DFT results

revTPSS run on fluorite-type AuGa2 finished: B_0 = 90 GPa
r2SCAN+D3 run on CeCo3B2 in No. 191 finished: a = 5.101 Å, lattice parameter c = 2.882 Å [expt.: a = 5.061 Å (298 K)]
SCAN run on L12 NbRh3 finished: a = 3.853 Å [expt.: a = 3.857 Å (diffraction)]
r2SCAN+rVV10 run on Ba2BiInSe5 in No. 36 finished: formation enthalpy = -1.45 eV per atom
r2SCAN+D4 run on minium (Pb3O4) finished: theoretical direct band gap = 1.61 eV
revPBE+D3 run on alpha-MoSi2 finished: V/N = 12.8 Å³ per atom [expt.: volume = 13.42 Å³/atom (diffraction)]
r2SCAN meta-GGA run on Nb2CAs MAX phase finished: a = 3.344 Å, lattice parameter c = 11.877 Å [expt.: a = 3.31, c = 11.9 Å (MAX phase)]
r2SCAN0 run on LuFe2O4 in No. 166 (remark: in its own antiferromagnetic order) finished: total magnetic moment per atom = 0.00 Bohr magnetons per atom [expt.: saturation moment per atom = 0.4143 μB (charge-ordered layered rhombohedral-derived, magnetisation)]
BEEF-vdW run on η-Ti4Ni2O finished: a = 11.360 Å [expt.: a = 11.3 Å (E9_3)]
r2SCAN, corrected for spin-orbit coupling run on cubic UN finished: formation enthalpy = -1.56 eV per atom [expt.: formation enthalpy = -294.6 kJ/mol (298 K)]
MS2 run on chalcopyrite CdGeAs2 in No. 122 finished: longitudinal sound speed = 4.28 km s⁻¹, transverse sound velocity v_t = 2.34 km s⁻¹, Debye temperature θ_D = 264 K [expt.: longitudinal speed of sound = 3.78 km/s, Debye temperature = 241 K (chalcopyrite, calorimetric, 0 K value, low-temperature specific heat)]
PBE+D3 run on Sr4V2O4(Se2O5)(SeO3)4 in No. 43 finished: a = 12.187 Å, cell length b = 25.287 Å, lattice parameter c = 12.859 Å [expt.: a = 12.158, b = 25.161, c = 12.859 Å (296 K, diffraction, on the paper's own axes)]
r2SCAN+D3 run on CsCl-type TlBr finished: highest phonon frequency as q → 0 including the nonanalytic term = 112 cm^-1, longitudinal optical phonon frequency at the Γ point = 112 cm^-1 [expt.: zone-centre LO phonon = 101 cm⁻¹ (infrared reflectivity oscillator fit)]
rVV10 run on HfAg in No. 129 finished: a = 3.459 Å, lattice parameter c = 6.671 Å
DFT (PBE) run on BeSO4 in I-4 finished: a = 4.609 Å, lattice parameter c = 6.978 Å [expt.: a = 4.493, c = 6.894 Å (tetragonal)]
HSEsol run on KTaO3 in Pm-3m (remark: without LO-TO splitting) finished: highest Γ-point phonon frequency = 546 cm^-1 [expt.: highest zone-centre phonon = 543 cm⁻¹ (powder, 300 K, infrared reflectivity)]
DFT (PBE) run on AlB2-type ZrB2 in P6/mmm finished: isotropic shear modulus = 231 GPa, Young's modulus of a randomly oriented polycrystal = 524 GPa, ν_iso = 0.135, C11 = 562 GPa, C12 = 57.2 GPa, C13 = 122 GPa [expt.: shear modulus = 225 GPa (ceramic), Young's modulus = 525 GPa (298 K, polycrystalline average from measured single-crystal constants), Poisson's ratio = 0.144 (298 K), C11 = 568 GPa (hexagonal), C12 = 56.9 GPa (single crystal, 300 K), C13 = 121 GPa (hexagonal)]
optB88-vdW run on Ir finished: B_0 = 343 GPa [expt.: bulk modulus = 355 GPa (fcc)]
PBE0 run on orthorhombic SiP finished: a = 3.515 Å, cell length b = 20.459 Å, lattice parameter c = 15.525 Å [expt.: a = 3.526, b = 20.563, c = 13.666 Å (single crystal, 293 K, single-crystal X-ray diffraction, on the paper's own axes)]
HSEsol run on akimotoite (MgSiO3) finished: theoretical VBM–CBM gap = 8.32 eV [expt.: MgSiO3 (enstatite, Pbca): band gap = 8.8 eV (300 K, normal-incidence specular reflectance)]
LAK run on C15b ZrNi5 finished: a = 6.779 Å [expt.: a = 6.707 Å (AuBe5 type, powder)]
SCAN run on α-ZrSi in No. 62 finished: V/N = 17.6 Å³ per atom [expt.: volume = 17.41 Å³/atom (diffraction)]
MS2 run on α-Al2O3 in No. 167 finished: a = 4.758 Å, lattice parameter c = 12.970 Å [expt.: a = 4.759, c = 12.989 Å (α, corundum (ruby), single crystal, ruby, about 0.05% Cr2O3)]
HSE06+D3 run on willemite-type Zn2GeO4 finished: theoretical VBM–CBM gap = 4.13 eV [expt.: band gap = 4.68 eV]